First-principles data

| Formula | Space group | System | Theory | Remark | Result | measured |
|---|---|---|---|---|---|---|
| TaNiAl₂(1 1 0) slab | P4/mmm | 10.0 Å slab | r2SCAN meta-GGA | - | WF 4.40 eV | - |
| TiVN | Cmmm | - | PET-OMAD-S (machine-learned potential) | - | mixing energy relative to Ti₂N and V₂N in the P42/mnm structure 9.578 meV/atom | - |
| La₂FeZnO₆ | R3̄ | Ti_La center, 1-in-8 replacement | r2SCAN meta-GGA | - | M_tot per cell 17 μB; largest local magnetic moment (spin contribution) 3.947 μB | - |
| Cr3Si-type Mo₃Si | - | - | r2SCAN+D3(BJ) | - | near-Fermi-level density of states (DOS, window half-width ≈ 0.4 eV) 0.461 states/eV per atom | - |
| Heusler TaNi₂Al | - | - | r2SCAN meta-GGA | - | V/N 13.1 Å3/atom | - |
| Gd₂Ge₂O₇(1 1 0) slab | C2/m | 16.6 Å slab | DFT (PBEsol) | - | magnetic moment 1.27 μB per atom | - |
| AgAl6 | R-3m | - | MS0 | - | near-Fermi-level density of states (DOS, window half-width ≈ 0.4 eV) 0.329 states/eV per atom | - |
| Sn | - | (110) thin film, about 8 Å thick, with bismuth in place of the outermost tin | DFT (PBEsol) | - | calculated bandgap 0.00 eV | - |
| Ga₆N₃As₂Sb | Cm | Fe_Ga center (site 4 of 6), 1-in-18 replacement | DFT (PBEsol) | - | substitution energy 0.66 eV | - |
| ordered Mg₂Si₀.₇₅Ge₀.₂₅O₄ | Pm | - | HSE06 hybrid DFT | - | calculated bandgap 6.28 eV | - |
| VMn₃Se₆ | R3 | Ti_Mn center (site 2 of 3), 1-in-9 replacement | DFT (PBEsol) | not the ground state; doubtful | lattice parameter a 6.196 angstrom; unit-cell parameter c 16.49 angstrom; average distance from the dopant site to its 6 nearest neighbors 2.528 angstrom; change in cell volume per atom 2.279 % | - |
| HfTiPtS₆ | P3m1 | As_S center (site 6 of 6), 1-in-24 replacement | r2SCAN+D3(BJ) | doubtful: the moment doesn't fit the electron count, so bands are partly filled on this k-mesh | M_tot per cell 0.748 μB; largest local magnetic moment (spin contribution) 0.199 μB | - |
| NbIr | Pmma | Mo_Nb center (site 2 of 2), 1-in-12 replacement | OFR2 | - | near-Fermi-level density of states (DOS, window half-width ≈ 0.4 eV) 0.825 states/eV per atom | - |
| Ti7Co3 | P63mc | neutral Ti vacancy (site 2 of 3), 40-atom cell | r2SCAN meta-GGA | - | mean outward displacement of first-shell atoms from the defect site -0.987 angstrom; greatest distance moved by any host atom 1.226 angstrom | - |
| AlB2-type YB₂ | P6/mmm | - | r2SCAN meta-GGA | - | V/N 12.1 Å3/atom | volume = 12.12 Å³/atom (diffraction) |
| YMnPdSi₂(1 0 0) slab | I4̄m2 | 8.0 Å slab | r2SCAN meta-GGA | - | calculated bandgap 0.00 eV | - |
| NaLiZnTe₂ | P3m1 | Hg_Na center, 1-in-9 replacement | ωB97X | doubtful | calculated widest band gap in the vicinity of the Fermi level 4.163 eV; calculated electronic gap between occupied and empty levels 4.163 eV; M_tot per cell 1 μB; largest local magnetic moment (spin contribution) 0.356 μB | - |
| ordered In₀.₄Al₀.₆N(1 0 0) slab | C2 | 7.3 Å slab | r2SCAN meta-GGA | - | surface formation energy 2.78 J m⁻² | - |
| ordered CdSe₀.₆Te₀.₄(0 1 0) slab | R3m | 4.4 Å slab | HSE06 hybrid DFT | - | ionization potential 6.11 eV | - |
| SnMoO₄(1 1 0) slab | I4₁md | 4.7 Å slab | DFT (PBEsol) | not the ground state | calculated lowest direct bandgap 2.919 eV | - |
| Ba3MnSb2O6 | P-3 | K substituting for Ba (9-fold site), 1 in 9 | DFT (PBEsol) | - | near-Fermi-level density of states (DOS, window half-width ≈ 0.4 eV) 0.207 states/eV per atom; degree of spin polarisation around EF 7.41 %; M_tot per cell 12.76 μB; largest local magnetic moment (spin contribution) 3.861 μB | - |
| ZrNi2Cu | I4/mmm | (100) surface, 7.6 Å film | EAM (force field) | - | surface formation energy 2.17 J m⁻² | - |
| ilmenite CdSnO3 | R-3 | neutral Cd interstitial, 40-atom cell, from the pure elements | AM05 | doubtful: it includes the strain energy of another functional's geometry | formation energy 2.77 eV | - |
| orthorhombic NiGe(1 1 0) slab | Pnma | 4.3 Å slab | BEEF-vdW | - | WF 4.95 eV | - |